DFT results

| crystal | symmetry | functional | result | experimental value |
|---|---|---|---|---|
| Sr3U4N9 | R3 | HSE06 | computed direct band gap 1.22 eV | - |
| lanthanum tantalum oxynitride (LaTaON2) | P1 | HSE06 | computed direct band gap 2.27 eV; bandgap calculated with spin–orbit coupling (SOC) 2.24 eV; computed direct gap Eg,dir with spin-orbit coupling included 2.24 eV | LaTaON2 (alloy, Imma): band gap = 2.0 eV (optical measurement); LaTaON2 (perovskite): optical gap = 2.0 eV (powder, from absorption onset wavelength, diffuse reflectance) |
| BaMgS2 (barium magnesium sulfide) | Pnma | HSE06 | computed direct band gap 3.32 eV; bandgap calculated with spin–orbit coupling (SOC) 3.31 eV | - |
| BiLa2AsO6 | Cmc21 | HSE06 | computed direct band gap 3.70 eV; bandgap calculated with spin–orbit coupling (SOC) 3.30 eV; computed direct gap Eg,dir with spin-orbit coupling included 3.51 eV | - |